Calculated properties

With r2SCAN+rVV10, we obtain for Ni5Co4Fe2Mn (space group No. 47) (12 GPa) (remark: doubtful) a volume per atom of 10 Å3/atom. With DFT-LDA, we obtain for PtTlCsCl3Br3 (space group No. 160) a m_e* of 0.46 m_0. Calculations on Zn2CdO3 (space group No. 186) (ε_[0001] = +2.4%, uniaxial) with optB88-vdW yield an energy difference ΔE with respect to the unstrained lattice of 3.524 meV atom⁻¹ and a uniaxial stress σ (positive in tension) of 3.709 GPa. With PET-OMAD-S (machine-learned potential), we obtain for ordered W0.5Mo0.5N (space group No. 164) an elastic constant C44 of 297.2 GPa. Calculations on Zn3CdSO3 (space group No. 6) ((001) in-plane biaxial strain of -0.75%) with GGA-PBEsol (remark: without LO-TO splitting) yield a highest phonon wavenumber at q = 0 (without LO–TO splitting) of 535 cm⁻¹. With GGA-PBEsol, we obtain for face-centered cubic Au a B_0 of 177 GPa. Experiment gives it a bulk modulus of 173.2 GPa (fcc, 293 K). With r2SCAN meta-GGA, we obtain for ordered Ge0.125Si0.875C (space group No. 160) a calculated minimum direct energy gap of 3.193 eV. With r2SCAN+rVV10, we obtain for WN (space group P63mc) (+2.4% biaxial strain in the (10-10) plane) a calculated band gap of 0.0 eV. Calculations on wurtzite InSb (space group P63mc) (-1.5% uniaxial strain along [1-100]) with r2SCAN meta-GGA yield a volume per atom of 35 Å3/atom. Measurements on unstrained InSb (F-43m) find a volume of 33.85 Å³/atom (diffraction). With rSCAN, we obtain for hexagonal close-packed Ru ((10-10) in-plane biaxial strain of -0.8%) a mean density of states in a window of roughly ±0.2 eV centred on E_F of 0.780 states/eV per atom and a mean carrier speed at the Fermi energy of 7.035 10⁵ m/s. Calculations on WIrS (space group No. 31) with BLYP yield a mean density of states in a window of roughly ±0.2 eV centred on E_F of 0.965 states/eV per atom. With GGA-PBEsol, we obtain for WMg14Ca (space group No. 187) an E_f of 0.2 eV atom⁻¹.